Simulation summary

InGaAl2O6 (R3), -1.2% biaxial strain in the (0001) plane
functional: HSE06@PBE
calculated bandgap: 4.9 eV

InGa2Al3As6 (Pm)
functional: HSE06@PBE
calculated bandgap: 1.5 eV

LiInS2 (Pna21)
functional: PBE0@PBE
calculated bandgap: 4.0 eV
experimental value: band gap = 3.56 eV (298 K)

AlB3N4 (Pmm2), under 8 GPa
functional: optB88-vdW
calculated bandgap: 2.2 eV

HfO8Ti2Zr (I-4m2), lattice parameters set to HfZrSi2O8 values
functional: DFT-PBE
calculated bandgap: 3.9 eV

GeSi7 (Cm)
functional: WC
calculated bandgap: 0.3 eV

AlGa2InP4 (Pm), +2% strain along [001], no Poisson relaxation
functional: HSE06@PBE
calculated bandgap: 1.9 eV

Al2As5Ga2In (I-4m2)
functional: HSE06+D3(BJ)
calculated bandgap: 1.5 eV

IrSbS (Pmn21)
functional: GW (G0W0@PBEsol)
calculated bandgap: 1.1 eV

Zn5Ge (R32), +2.25% biaxial strain in the (0001) plane
functional: DFT-PBE
calculated bandgap: 0.0 eV

Pt5S7Se3 (P3m1), +0.8% uniaxial strain along [1-100]
functional: rev-vdW-DF2
remark: doubtful
calculated bandgap: 0.0 eV

HfZrO4 (P21), -3.6% biaxial strain in the (001) plane, other dimensions held
functional: PBE0@PBE
calculated bandgap: 6.6 eV

Cl6K2Sn (P4/mnc), lattice parameters set to K2SnBr6 values
functional: HSE06@PBE
calculated bandgap: 4.1 eV

Ba2Sb (I4/mmm), [110], [001] shear strain component = +1.8%
functional: WC
calculated bandgap: 0.0 eV

perovskite BaO3Sn, Pmmm prior to relaxation
functional: GW (G0W0@PBE)
calculated bandgap: 2.1 eV
experimental value: band gap = 2.99 eV (cubic perovskite, single crystal, 300 K, optical absorption)

cubic zinc-blende AlN, lattice parameters set to GaN values
functional: WC
calculated bandgap: 3.2 eV
experimental value: unstrained AlN (zincblende, F-43m): band gap = 5.4 eV (298 K)